Simulation summary

* LaCuHf<sub>2</sub>O<sub>6</sub> (P4/mmm, #123), same cell size and shape as LaCuTi<sub>2</sub>O<sub>6</sub>: PBE (remark: doubtful) hole mass (harmonic mean over directions) 2.711 m_e
* GeSiO<sub>4</sub> (P2<sub>1</sub>, #4), at p = 8 GPa: PBEsol (remark: doubtful) hole mass (harmonic mean over directions) 3.793 m_e
* MgCdHg<sub>2</sub>Te<sub>4</sub> (Pmm2, #25), uniaxial strain ∥ [001]: -1.5%: PBE (remark: doubtful: the gap is so narrow that the bands may be inverted) hole mass (harmonic mean over directions) 0.067 m_e
* 2H delafossite AlCuO<sub>2</sub>, at p = 3 GPa: LAK (remark: doubtful) hole mass (harmonic mean over directions) 6.088 m_e; vs lab value: AlCuO2 (delafossite 3R, R-3m) at ambient pressure: hole mass = 0.6 m_e (single crystal, in the basal plane, 300 K, ARPES)
* Na<sub>2</sub>CaH<sub>2</sub>Cl<sub>2</sub> (P4/mmm, #123): WC hole mass (harmonic mean over directions) 1.062 m_e
* perovskite potassium zinc trifluoride (Pm-3m, #221), uniaxial strain ∥ [001]: -0.75%: PBE (remark: doubtful) hole mass (harmonic mean over directions) 1.169 m_e
* Ga<sub>2</sub>PAs (P3m1, #156): PBE hole mass (harmonic mean over directions) 0.138 m_e
* Al<sub>3</sub>PAsSb (Cm, #8): PBE hole mass (harmonic mean over directions) 0.370 m_e
* InGa<sub>3</sub>SeS<sub>3</sub> (P3m1, #156): optB88-vdW hole mass (harmonic mean over directions) 0.271 m_e
* Pb<sub>2</sub>TiSnO<sub>6</sub> (Pmm2, #25), sheared by +1.8% between the [010] and [001] axes: PBEsol (remark: doubtful) hole mass (harmonic mean over directions) 0.608 m_e
* silicon(IV) oxide (Ima2, #46), (001)-plane biaxial strain: +1%: r²SCAN (remark: doubtful) hole mass (harmonic mean over directions) 3.617 m_e
* K2CaC2O6 (R-3m), +4.5% uniaxial strain along [1-100], other dimensions held: PBEsol (remark: doubtful) hole mass (harmonic mean over directions) 2.416 m_e
* CdZn<sub>4</sub>S<sub>5</sub> (P3m1, #156), ε<sub>biax</sub> = +2% in the (0001) plane, all other strains zero: r²SCAN hole mass (harmonic mean over directions) 0.682 m_e, energy relative to the unstrained cell 7.683 meV/atom, mean in-plane stress, positive in tension 2.989 GPa
* Al<sub>2</sub>PAs (R3m, #160), uniaxial strain ∥ [0001]: +1.5%: PBE hole mass (harmonic mean over directions) 0.274 m_e, energy relative to the unstrained cell 1.902 meV/atom, uniaxial stress, positive in tension 1.935 GPa
* LiBS2 (P3m1), +1% uniaxial strain along [0001]: LDA hole mass (harmonic mean over directions) 0.871 m_e, energy relative to the unstrained cell 0.486 meV/atom, uniaxial stress, positive in tension 1.238 GPa
* wurtzite magnesium monoxide (P6<sub>3</sub>mc, #186), same cell size and shape as ZnO: PBE+D3(BJ) hole mass (harmonic mean over directions) 1.074 m_e